PBE0-1/3 run on rhombohedral LiAgPb2Br6 [R3] finished: computed minimum direct energy gap = 5.310 eV
DFT-HSE06 run on tetragonal Mg2CdZnSe4 [P-4m2] finished: computed minimum direct energy gap = 2.628 eV, hole eff. mass (directional harmonic avg.) = 0.413 m_e
evGW0@r2SCAN run on tetradymite-type Sb2SeTe2 [R-3m], [1-100], [0001] shear strain component = +4.5% finished: computed minimum direct energy gap = 0.302 eV; vs observed: unstrained Sb2SeTe2 (R-3m): band gap 0.34 eV (296 K, optical transmission)
DD-r2SCANH run on rhombohedral HfTi2S6 [R-3] finished: computed minimum direct energy gap = 1.464 eV
WC run on AgZnVO4 [I-4], +1.6% biaxial strain in the (100) plane finished: computed minimum direct energy gap = 2.424 eV
DFT-HSE06 run on Sr2SeTe [R-3m] finished: computed minimum direct energy gap = 3.176 eV
DFT-HSE06 run on tetragonal Y2O2Te [I4/mmm], under biaxial strain of +1.6% in the (110) plane, other dimensions fixed finished: computed minimum direct energy gap = 2.997 eV
M11 run on tetragonal K2HgSiSe4 [I-42m], +2.4% strain along [001], no Poisson relaxation finished: computed minimum direct energy gap = 6.914 eV
DFT-HSE06 run on tetragonal CuYTe2 [I-42d], lattice parameters set to CuInTe2 values finished: computed minimum direct energy gap = 2.066 eV
DFT-HSE06 run on tetragonal Si5Ge [I-4m2] finished: computed minimum direct energy gap = 1.204 eV
DFT (LDA) run on trigonal GaSnO3 [P-31m] finished: computed minimum direct energy gap = 1.347 eV
DSH run on InAl2PAs2 [I-4m2], at 2 GPa finished: computed minimum direct energy gap = 2.187 eV
DFT-HSE06 run on monoclinic Li6YLuP4 [C2/m], lattice parameters set to Li6YLuAs4 values finished: computed minimum direct energy gap = 0.981 eV
MS1 run on tetragonal RbMg4P2As [P4/mmm] finished: computed minimum direct energy gap = 1.965 eV
DFT-HSE06 run on rhombohedral Pb4MgS4Se [R-3m] finished: computed minimum direct energy gap = 1.033 eV
DFT-HSE06 run on alpha-SnSe [Pnma], +1.6% strain along [100], no Poisson relaxation finished: computed minimum direct energy gap = 1.388 eV; vs observed: unstrained SnSe (orthorhombic, Pnma): smallest direct gap 1.2 eV (300 K)
PBE0 run on anticotunnite Li2O finished: computed minimum direct energy gap = 8.229 eV
HSEsol+SOC run on Zn6S3Se2Te [P3m1], +1.5% biaxial strain in the (0001) plane finished: computed minimum direct energy gap = 0.979 eV, strain energy per atom = 4.159 meV atom⁻¹, avg. in-plane stress (+ = tension) = 1.997 GPa
DFT-HSE06 run on In4Al3NP6 [R3m] finished: computed minimum direct energy gap = 0.414 eV, hole eff. mass (directional harmonic avg.) = 0.293 m_e
PBEsol+SOC run on hexagonal YTeH [P-6m2], under uniaxial strain of -2.4% in the [0001] direction finished: computed minimum direct energy gap = 1.234 eV
DFT (LDA) run on tetragonal K3InI4 [I4/mmm], under uniaxial strain of +1% in the [100] direction finished: computed minimum direct energy gap = 2.207 eV
DD-RSH-CAM run on monoclinic Rb2AcBiS4 [P2/m], P = 4 GPa finished: computed minimum direct energy gap = 3.421 eV
DD-PBE0 run on BaAg2SnS2Se2 [C2], -2% biaxial strain in the (001) plane finished: computed minimum direct energy gap = 1.723 eV
evGW0@r2SCAN run on tetragonal CuGa3As2Te2 [P-4m2], biaxial ε∥ = +0.5%, (110) plane finished: computed minimum direct energy gap = 0.686 eV